Computed values

Within r²SCAN, CGe₂Si₂Zr in Imm2 (remark: without LO-TO splitting) is found to have a highest zone-center phonon frequency of 755 cm-1.

BaPBiO6 in P312 was studied in r2SCAN+D3(BJ)-ATM, where its volume equals 15 Å³/atom.

Within PBEsol, NbNi3 in Pm-3n is found to have a formation energy of -0.2 eV/atom. Measurements on NbNi3 (Pmmn) find a formation enthalpy of -130 kJ/mol (give or take 0.049, by calorimetry).

Within r²SCAN, α-ThSi2-type Ge₂La in I4₁/amd (+0.5% uniaxial strain along [001]) (remark: without LO-TO splitting) is found to have a highest zone-center phonon frequency of 201 cm-1.

ordered Sc₀.₂₅Ga₀.₅Al₀.₂₅N in P3m1 was studied in HSE06+BSE, where its refractive index at 589 nm with excitons equals 2.456.

Within r²SCAN, As₄HgIn₄Se in R3m is found to have a lowest optical phonon at the zone centre (negative if imaginary) of 20.76 cm⁻¹, a mean lattice thermal conductivity at 300 K of 2.707 W/(m K), a lattice thermal conductivity across the c axis at 300 K of 3.491 W/(m K) and a mean lattice thermal conductivity at 300 K with a single isotope of each element of 2.713 W/(m K).

Within GFN1-xTB (tight binding), CSi in I2₁2₁2₁ is found to have a volume of 12 Å³/atom. When CSi (27-layer polytype, R3m) is measured, the volume is 10.34 Å³/atom (diffraction).

Within LDA, Ba₂Zn₃ in Immm (remark: doubtful: it relaxed to a cell whose proportions differ from the given one's by over 8%) is found to have a density of states within about 0.2 eV of the Fermi level of 0.555 states/eV per atom.

Within HSE06+D3(BJ), Sn2SSeTe2 in P3m1 is found to have a formation energy of -0.3 eV/atom.

Within PET-OMAD-S (machine-learned potential), C₅Mo₂Si₂Ti in R3m (+2% biaxial strain in the (0001) plane, other dimensions held) (remark: without LO-TO splitting) is found to have a highest zone-center phonon frequency of 758 cm-1.

NbTaZn in P4/nmm was studied in HSE06, where its density of states within about 0.2 eV of the Fermi level equals 0.789 states/eV per atom.

ordered Ge₀.₂₅Si₀.₇₅ in C2/m was studied in HSE06, where its mean distance from Ge to its 4 nearest neighbours equals 2.405 Å.

ILaO₄Sb₂ in P4/mmm was studied in HSE06, where its formation energy equals -1.9 eV/atom.

Mg₂NiSc₂ in I4/mmm (+1% biaxial strain in the (001) plane) was studied in PBEsol (remark: without LO-TO splitting), where its highest zone-center phonon frequency equals 276 cm-1.

HfO₁₀Ta₂W in P4mm was studied in PET-OMat-S (machine-learned potential), where its volume equals 15 Å³/atom.

MoPtRhW in Pmmm was studied in r²SCAN, where its phonon-limited resistivity at 300 K equals 16 μΩ cm.

Cs₂Se₄TlV in I-42m (-1.5% uniaxial strain along [110]) was studied in HSE06 (remark: without LO-TO splitting), where its highest zone-center phonon frequency equals 387 cm-1.

MgS₂Se₂Te₂Zn₅ in P1 was studied in PBEsol, where its volume equals 24 Å³/atom.

ordered PbSnSe₀.₅Te₁.₅ in R3m (+1% biaxial strain in the (0001) plane) was studied in r2SCAN+SOC, where its energy relative to the unstrained cell equals 1.270 meV/atom and its mean in-plane stress, positive in tension equals 0.623 GPa.

H₃Na₂Rb in Immm (+1.5% uniaxial strain along [001], other dimensions held) was studied in LDA, where its energy relative to the unstrained cell equals 0.107 meV/atom and its uniaxial stress, positive in tension equals 0.606 GPa.

LuInTa2O8 in Cm was studied in r²SCAN, where its volume equals 14 Å³/atom.

Within AM05, Sc₂Se₃ in Pnma is found to have a formation energy of -1.6 eV/atom.

Within LDA, CaF₆Ge in Fm-3m is found to have a formation energy of -3.3 eV/atom.

C₂N₂Ti₃V in R-3m was studied in PET-OMat-S (machine-learned potential), where its volume equals 10 Å³/atom.

La₂MgO₆Si in R-3 was studied in PBEsol (remark: without LO-TO splitting), where its highest zone-center phonon frequency equals 756 cm-1.

ordered CsCaAs₀.₅Sb₀.₅ in P4mm was studied in vdW-DF, where its theoretical band gap equals 1.5 eV.

CaGe₂Pd₂ in I4/mmm was studied in r²SCAN, where its formation energy equals -0.7 eV/atom.

Within PBEsol, Cl₆RbSn₂Tl in R3 (on the lattice of RbTlPb2Cl6) (remark: without LO-TO splitting) is found to have a highest zone-center phonon frequency of 243 cm-1.

Within AM05, MgO₂ in Pa-3 (+1.5% uniaxial strain along [001]) is found to have a lowest optical phonon at the zone centre (negative if imaginary) of 216.5 cm⁻¹.

Mg7ZnSi4 in P-43m was studied in r²SCAN (remark: without LO-TO splitting), where its highest zone-center phonon frequency equals 339 cm-1.

Within PBEsol, In4BPSb4 in R3m is found to have a formation energy of 0.3 eV/atom.

Within HSE06+D3(BJ), ZrTe2 in R-3m (+1% biaxial strain in the (0001) plane) is found to have a lowest optical phonon at the zone centre (negative if imaginary) of 105.3 cm⁻¹.